formula  symmetry  case  functional  remark  highest zone-center phonon [cm-1]  lab value
MgGaCH  P4/mmm  -  SevenNet-l3i5 (machine-learned potential)  without LO-TO splitting  630  -
Cd5Be2S7  R3m  -  PET-OMat-S (machine-learned potential)  without LO-TO splitting  613  -
Br1 Cs1 I2 Sn1  P4/mmm  +0.8% (001) biaxial strain  revPBE  without LO-TO splitting  38  -
cubic SrTiO3  Pm-3m  -  PET-OMat-S+D3(BJ) (machine-learned potential)  without LO-TO splitting  530  highest zone-centre phonon = 544 cm⁻¹ (cubic perovskite, single crystal, 300 K, infrared ellipsometry)
inverse perovskite La3InN  -  -  optB88-vdW  without LO-TO splitting  266  -
Al4 Ni2 Ta1 Ti1  Pmm2  -  SevenNet-0 (machine-learned potential)  doubtful: it relaxed to a cell whose proportions differ from the given one's by over 8%; without LO-TO splitting  334  -
scheelite HfGeO4  -  -  GGA-PBEsol  without LO-TO splitting  773  -
ZB InAs  -  -1% (001) biaxial strain  GGA-PBE  without LO-TO splitting  203  unstrained InAs (F-43m): highest zone-centre phonon = 215 cm⁻¹ (polycrystal, far-infrared reflectivity)
ordered SrZr0.5Ti0.5S3  P-3m1  -  SevenNet-0 (machine-learned potential)  without LO-TO splitting  370  -
CsCl-type AuCd  -  -  r²SCAN  without LO-TO splitting  113  -
CdSnSeTe  Pmm2  -  PET-OMat-S (machine-learned potential)  without LO-TO splitting  147  -
Cd2ZnSeTe2  P3m1  +0.75% biaxial strain in the (0001) plane  Stillinger-Weber (force field)  without LO-TO splitting  267  -
MgCuOS  Pmmm  -  MACE-MPA-0 (machine-learned potential)  without LO-TO splitting  573  -
In2Cu  Fm-3m  +1.6% uniaxial strain along [001]  PET-OMat-S (machine-learned potential)  without LO-TO splitting  141  -
S1 Se1 W1  -  sheet, biaxial in-plane strain ε = +1%  GFN1-xTB (tight binding)  without LO-TO splitting  417  -
O3 Pb1 Ti1  P4mm  +3.6% (100) biaxial strain  DFT-LDA  without LO-TO splitting  666  unstrained O3 Pb1 Ti1 (tetragonal, P4mm): highest zone-centre phonon = 794 cm⁻¹ (single crystal, A1(LO3) mode, Raman)